Within PET-MAD-S 1.6 (machine-learned potential), NaAlSSe (R3m) is found to have a bulk modulus of 31 GPa. CsZnF₃ (Pm-3m) was studied in DFT-PBEsol, where its bulk modulus equals 76 GPa. Within SevenNet-0 (machine-learned potential), HgZnSe2 (P3m1) is found to have a bulk modulus of 47 GPa. Within MACE-MPA-0 (machine-learned potential), Li₂LaAl (Fm-3m) is found to have a bulk modulus of 51 GPa. Cu₂CdZrSe₄ (I-42m) was studied in DFT (r2SCAN), where its bulk modulus equals 62 GPa. fcc Ti was studied in DFT-PBE, where its bulk modulus equals 109 GPa. When Ti (α (hcp), P63/mmc) is measured, the bulk modulus is 105.1 GPa. Mg₂Zn₃O₅ (Imm2) was studied in MACE-MPA-0 (machine-learned potential), where its bulk modulus equals 125 GPa. Within RPBE, L12 PdAu₃ is found to have a bulk modulus of 119 GPa. Within DFT-PBEsol, TaAs (P63/mmc) is found to have a bulk modulus of 188 GPa. simple cubic Bi (Pm-3m) was studied in DFT (LDA), where its bulk modulus equals 58 GPa. As measured, Bi (R-3m) has a bulk modulus of 32 GPa (298 K). Within PET-MAD-S 1.6 (machine-learned potential), Ba₂HfO₄ (I4/mmm) is found to have a bulk modulus of 116 GPa. Within PET-OMAD-S (machine-learned potential), Pb₂MgSeTe₂ (P3m1) (at 3 gigapascals) is found to have a bulk modulus of 59 GPa. rutile SnO₂ was studied in DFT-PBE, where its bulk modulus equals 173 GPa. Experiment gives it a bulk modulus of 205 GPa. Within DFT (r2SCAN), ThVB₄ (Cmmm) is found to have a bulk modulus of 216 GPa. Within PET-OMAD-S (machine-learned potential), InAl₂Sb₃ (I-4m2) is found to have a bulk modulus of 47 GPa. Mg₂TiSiO₆ (R-3) (R-3 ordering, 100% unlike pairs) was studied in SevenNet-0 (machine-learned potential), where its bulk modulus equals 169 GPa. Hg2AsI (P3m1) was studied in PET-MAD-S 1.6 (machine-learned potential), where its bulk modulus equals 27 GPa. Within PET-OMat-S (machine-learned potential), TiMoGe (P-62m) is found to have a bulk modulus of 169 GPa. Au₂HgSiTe₄ (I-42m) was studied in SevenNet-0 (machine-learned potential), where its bulk modulus equals 44 GPa. MgCNi₃ (Pm-3m) was studied in DFT-PBE, where its bulk modulus equals 174 GPa. In experiments on it, the bulk modulus is 156.9 GPa (powder, synchrotron XRD in a diamond anvil cell to 32 GPa). V4Nb2N3 (C2/m) was studied in MACE-MPA-0 (machine-learned potential), where its bulk modulus equals 264 GPa. Within DFT-PBEsol, zinc-blende GaP (F-43m) is found to have a bulk modulus of 86 GPa. As measured, it has a bulk modulus of 87.4 GPa (zincblende, EXAFS). AuAg₇InSn (Pm) was studied in SevenNet-0 (machine-learned potential), where its bulk modulus equals 73 GPa. Within DFT (LDA), TiS₂ (P-3m1) (at the lattice parameters of HfS₂) is found to have a bulk modulus of 16 GPa. Measurements on TiS2 (P-3m1) find a bulk modulus of 45.9 GPa (by x-ray diffraction under pressure).